Simulation summary

Pd13Se2 (P-1) / r²SCAN / density: 11.04 g/cm³ / energy above competing phases: 39 meV/atom / cohesive energy: 3.97 eV/atom / states at Fermi level: 0.81 per eV per atom
zinc-blende GaAs (F-43m) / r²SCAN+rVV10 / shear modulus: 48 GPa / Young's modulus: 118 GPa [lab value: shear modulus 46.6 GPa, Young's modulus 116 GPa]
Sn2P2Se6 (P21/c) / r²SCAN+rVV10 / hole mass in the heaviest direction: 2.80 mₑ / holes' distance to the next band at their edge: 0.25 eV / holes' least distance to the next band, among the states near their edge: 0.00 eV / distance from the holes' edge to the other spin's: 0.00 eV
double perovskite Sr2SmSbO6, neutral oxygen vacancy defect (v_{O}), O-rich / r²SCAN / defect formation energy: 4.81 eV
Sr2Ca2NF5 (Immm) / HSE / theoretical band gap: 3.27 eV
Zr4Pd2O (Fd-3m) / r²SCAN+rVV10 / volume: 17.3 Å³ per atom [lab value: volume 17.24 Å³/atom (diffraction)]
γ-indium(III) selenide (10-10) surface / r²SCAN / surface energy: 0.37 J/m²
Zr2Co17 (P6_3/mmc) / r²SCAN / net moment: 1.44 μB per atom
monoclinic barium magnesium disilicate / r²SCAN / net moment: 0.00 μB per atom
Hf5N4 (C2/m), no spin / r²SCAN / density: 13.62 g/cm³ / cohesive energy: 7.36 eV/atom / states at Fermi level: 0.364 per eV per atom
BiAsTe3 (P21/m), start: r²SCAN / GW (G0W0 from r²SCAN) / theoretical band gap: 0.86 eV
ZnBeO2 (Pna21) / r²SCAN+rVV10 / electrons' distance to the next band at their edge: 3.65 eV / holes' least distance to the next band, among the states near their edge: 0.00 eV / hole mass in the lightest direction: 1.42 mₑ / hole mass in the heaviest direction: 3.76 mₑ / distance from the holes' edge to the other spin's: 0.00 eV / holes' distance to the next band at their edge: 0.05 eV
HfTaB3 (Cmcm) / r²SCAN+rVV10 / net moment: 0.00 μB per atom
Fe5AlSi4 (P4/mmm), lithium interstitial defect (Li_{i}) / GGA-PBEsol / binding energy of one added Li atom: -5.20 eV / voltage for one added Li atom: -5.20 V / volume that one added Li atom takes up: 14.7 Å³ / change of the cell's net moment with one Li atom added: 0.00 μB
orthorhombic lanthanum scandate (1 0 0) surface (Pnma) / band alignment in G0W0 (on r²SCAN's bands) / ionisation energy by G0W0: 7.33 eV / electron affinity by G0W0: 0.33 eV / margin for making hydrogen at pH 7 by G0W0: 3.69 eV / margin for making oxygen at pH 7 by G0W0: 2.07 eV / limiting margin for splitting neutral water by G0W0 at the most stable face: 2.07 eV
CaGa(HPO4)(PO4)·2H2O (P21) / r²SCAN+rVV10 / density: 2.73 g/cm³ / energy above competing phases: 29 meV/atom / cohesive energy: 4.80 eV/atom
Ba2ZnTeO6 (1 1 1) surface (Fm-3m) / r²SCAN / semilocal electron affinity: 3.32 eV / semilocal ionisation energy: 5.01 eV
Ag5Hg (0 1 0) surface (Cmmm) / r²SCAN+rVV10 / surface energy: 1.11 J/m²
sodium magnesium fluoride (Pnma) / r²SCAN / volume: 11.1 Å³ per atom [lab value: volume 11.29 Å³/atom (300 K, diffraction)]
Fe7PtSe16 (R-3) / r²SCAN / energy of formation: -0.25 eV per atom
TlTeS (P1) / r²SCAN+rVV10 / density: 6.71 g/cm³ / energy above competing phases: 33 meV/atom / cohesive energy: 2.86 eV/atom
Lu7Nb8CrC16 (P-1) / GGA-PBEsol / volume: 11.9 Å³ per atom
pyrochlore bismuth stannate / an optimally tuned hybrid (PBE-based, with a spin-orbit correction) / theoretical excess of the least direct gap over the band gap, by the optimally tuned hybrid: 0.31 eV
Cr3Si-type Mo3Pt / r²SCAN+rVV10 / bulk modulus: 290 GPa
CaZrTi2O7 (P-1) / PBEsol-1/2 / excess of the least direct gap over the band gap in PBEsol-1/2: 0.05 eV
SrCa2Pt (Cmcm) / r²SCAN+rVV10 / energy of formation: -0.57 eV per atom
Gd2Mo4O15 (P-1) / HSE / theoretical band gap: 3.81 eV
Cs2PtAs2 (0 1 0) surface (Cmcm) / r²SCAN / ionization potential: 1.78 eV
CuCrF6 (R-3) / r²SCAN+U / Young's modulus: 115 GPa
Li2CdSiSe4 (I-42m) / HSE / theoretical least direct gap: 3.00 eV / theoretical band gap with spin-orbit coupling: 2.87 eV
NdNi2Sb2 (P4/nmm), (100) surface / the study of adsorption in HSE06 (starting from r²SCAN's structures) / adsorption energy of H by HSE06: -0.75 eV / adsorption energy of Cl by HSE06: -2.22 eV / adsorption energy of H less that of Cl by HSE06: 1.46 eV
CoNb3S6 (P6322) / r²SCAN / volume: 17.5 Å³ per atom